Simulation summary

Within PBEsol, the (11-20) surface of Ge3SSeTe [P3m1] (9.9 Å film) is found to have an EA of 4.1 eV.
Within PBEsol, a (010) film of zirconium oxide (ZrO2) (about 8 Å thick, with tungsten in place of the outermost zirconium) is found to have an EA of 4.1 eV.
Within PBE, a neutral Mg vacancy (next to 2 P and 2 Se) in Mg4P2Se [P4/mmm] (28-atom cell, from the pure elements) is found to have an energy of formation of 2.0 eV.
Cs2ScInF6 [Fm-3m] was studied in PBE, where its longitudinal wave speed c_L in a polycrystal equals 3.256 km/s, its speed of sound (shear waves, polycrystal) equals 1.574 km/s and its θ_D from elastic constants equals 190.4 K.
A substitutional germanium impurity at the antimony site (site 5 of 5) in BiSb5Te6 [P3m1] (with 20% germanium) was studied in revPBE+D3(BJ) (remark: doubtful), where its cell spin magnetic moment equals 0.185 μB and its maximum site-projected spin moment equals 0.050 μB.
A sheet of WMoTeSe3 was studied in optB88-vdW, where its E_mix (reference: WMoTe4 and WMoSe4 sheets of the same type) equals -24.05 meV per atom.
The (110) surface of tantalum(V) oxide (Ta2O5) [Cmmm] (11.1 Å thick) was studied in HSE06@PBE, where its EA equals 3.6 eV. When Ta2O5 (phase not stated) is measured, the electron affinity is 3.3 eV.
Neutral interstitial nitrogen in VTaC2 [P4/mmm] (32-atom cell, μ_i = μ_i(pure element)) was studied in PBE (remark: doubtful: it includes the strain energy of another functional's geometry), where its energy of formation equals 4.4 eV.
NbTiO4(010) surface [Cmmm] (13.6 Å thick) was studied in PBE, where its calculated band gap equals 0.0 eV.
Within PBEsol, the (11-20) surface of iron palladium (FePd) [R-3m] (9.5 Å thick) (remark: doubtful: it includes the strain energy of another functional's geometry) is found to have a surface energy σ of 2.2 J m⁻².
Within HSE06, N substituting for O (next to 2 Sn) in Ba2ZrSnO6 [P4/mmm] (8.33% N) (remark: doubtful: the cells may be in different spin or electronic states, so their differences needn't come from the stated change) is found to have a calculated maximum gap around the Fermi energy of 2.114 eV and a calculated energy gap between occupied and unoccupied states of 1.757 eV. In experiments on undoped BaZr0.5Sn0.5O3 (alloy, Pm-3m), the band gap is 4.2 eV (UV-vis diffuse reflectance at room temperature).
Within PBEsol, BiSbSTe2(010) surface [Cm] (6.3 Å thick) is found to have a surface energy σ of 0.4 J m⁻².
Within HSE06@PBE, antimony tritelluride (Sb2Te3) [Pnma] is found to have a calculated band gap of 0.7 eV. When Sb2Te3 (phase not stated) is measured, the band gap is 0.3 eV (approximate value, p-type).
LaRu2Si2 [I4/mmm] was studied in r2SCAN, where its cell parameter a equals 4.230 Å and its lattice parameter c equals 9.978 Å. When it is measured, a = 4.22, c = 9.951 Å (diffraction).
The (100) surface of orthorhombic MgSiN2 [Pna21] (7.9 Å film) was studied in PBEsol, where its EA equals 2.6 eV.
Within MS2, AlIn2GaO6 [R3] (remark: doubtful) is found to have a directionally averaged hole effective mass (harmonic mean) of 1.809 m_e.